Simulation summary

[r2SCAN] Y3Ni13B2 [P6/mmm]: calculated band gap = 0.0 eV
[LDA] anatase HfO2, -1% biaxial strain in the (001) plane (remark: doubtful): hole mass (harmonic mean over directions) = 1.152 m_e
[r2SCAN] Pd2CoTi3Ge3 [Amm2]: volume = 15 Å³/atom
[PET-MAD-S 1.6 (machine-learned potential)] NaCl-type RbBr, at 0.5 GPa: volume = 40 Å³/atom [measured: RbBr (Fm-3m) at ambient pressure: volume = 40.65 Å³/atom (diffraction)]
[PBEsol] TiGe [I-4m2]: density = 6.045 g/cm³, mean distance to the nearest neighbour = 2.537 Å, lattice constant a = 4.881 Å, lattice constant c = 2.779 Å, mean distance from the Ti site to its 6 nearest neighbours = 2.618 Å [measured: TiGe (orthorhombic, Pmm2): density = 5.86 g/cm³]
[rigid-ion Morse (force field)] alpha-AlLiO2 (remark: without LO-TO splitting): highest zone-center phonon = 849 cm-1
[BLYP] ZnTeMoO6, freestanding sheet: ionization potential = 7.7 eV
[SevenNet-l3i5 (machine-learned potential)] In2AgCuCl8 [P-4] (remark: doubtful: it relaxed to a cell whose proportions differ from the given one's by over 8%): shear modulus (Hill average) = 1.94 GPa, Young's modulus (Hill average) = 5.23 GPa, elastic constant C11 = 8.10 GPa, elastic constant C12 = 2.55 GPa, elastic constant C13 = 5.62 GPa, elastic constant C33 = 9.10 GPa
[HSEsol] BiTeCl [P63mc], -0.75% uniaxial strain along [0001]: calculated smallest direct gap = 1.691 eV [measured: unstrained BiTeCl (polar hexagonal layered, P63mc): band gap = 0.7 eV (optical spectroscopy)]
[PBE] Ni10Pt2CrV3 [Pmm2]: magnetic moment = 0.1 μB/atom
[PBE+D3(BJ)] In4Te5S [Cm]: electron effective mass = 0.11 m_e
[SevenNet-0 (machine-learned potential)] Cd4SSe3 [Pm]: volume = 29 Å³/atom